Calculated properties

[r2SCAN+U] orthorhombic Li2NiMn2O6 (Cmce): cell volume per atom = 9.8 A^3/atom [experiment: volume 9.74 Å³/atom (diffraction)]
[r2SCAN+rVV10] triclinic C16H16N2O2S (P-1): cell volume per atom = 9.3 A^3/atom
[r²SCAN] hexagonal ScNi4B (P6/mmm): cell volume per atom = 11.4 A^3/atom
[r²SCAN] CuAu3Ge (P21/m): cell volume per atom = 16.5 A^3/atom
[r²SCAN] LaRh2GeBi (P4/nmm): cell volume per atom = 21.0 A^3/atom
[r²SCAN] monoclinic V2Ni5Pt5 (C2/m): cell volume per atom = 12.9 A^3/atom
[r²SCAN] tetragonal V2Co2Ir2ZnAl (P-4m2): cell volume per atom = 12.9 A^3/atom
[r2SCAN+U] Cs2Co(SO4)2·6H2O Tutton's salt: cell volume per atom = 11.7 A^3/atom
[r²SCAN] tetragonal YZrS (P4/nmm): cell volume per atom = 22.7 A^3/atom
[r²SCAN] cubic Ni2PtSn (Fm-3m): cell volume per atom = 13.8 A^3/atom
[r²SCAN] monoclinic Cs2UB2O7 (C2/c): cell volume per atom = 17.5 A^3/atom
[r²SCAN] tetragonal VNi14As (P4/mmm): cell volume per atom = 10.8 A^3/atom
[r²SCAN] tetragonal La2Fe14B (P42/mnm): cell volume per atom = 14.1 A^3/atom
[r2SCAN+rVV10] orthorhombic C3H10Mn2N2Se2 (Cmc21): cell volume per atom = 11.5 A^3/atom
[r²SCAN] tetragonal Ca4TlPb3 (P4/mmm): cell volume per atom = 29.7 A^3/atom
[r²SCAN] hexagonal SrZnGa (P-6m2): cell volume per atom = 24.9 A^3/atom
[r²SCAN] orthorhombic Sr2ZnTiS5 (Cmc21): cell volume per atom = 22.0 A^3/atom
[r²SCAN] cubic Y4Rh7Si6 (Im-3m): cell volume per atom = 16.6 A^3/atom
[r2SCAN+rVV10] monoclinic Pr3CCl5 (C2/c): cell volume per atom = 26.1 A^3/atom
[r2SCAN+rVV10] monoclinic LiEuGdTe3 (C2/m): cell volume per atom = 30.7 A^3/atom
[r²SCAN] tetragonal YSc2MgO (P4/mmm): cell volume per atom = 19.5 A^3/atom
[r²SCAN] tetragonal Y3MgAg2 (P4/mmm): cell volume per atom = 25.1 A^3/atom
[r²SCAN] orthorhombic Fe2Co (Cmmm): cell volume per atom = 11.4 A^3/atom
[r²SCAN] orthorhombic LiLa2ThS5 (Cmc21): cell volume per atom = 23.2 A^3/atom
[r²SCAN] tetragonal ordered Fe5Ga0.5Al2.5 (I422): cell volume per atom = 12.6 A^3/atom
[r²SCAN] HgPaF6 (Fm-3m): cell volume per atom = 26.5 A^3/atom
[r²SCAN] orthorhombic Y2PtSn4 (Amm2): cell volume per atom = 25.1 A^3/atom
[r²SCAN] tetragonal Mg5Rh4Ir (P4/mmm): cell volume per atom = 14.8 A^3/atom
[r²SCAN] HoGa6 (P4/nbm): cell volume per atom = 18.6 A^3/atom
[r2SCAN+rVV10] monoclinic BaBiAs (P21/m): cell volume per atom = 33.7 A^3/atom
[r2SCAN+U] monoclinic Co2TeO3 (C2/c): cell volume per atom = 14.0 A^3/atom
[r²SCAN] tetragonal Fe4CuAl5 (P4/mmm): cell volume per atom = 12.4 A^3/atom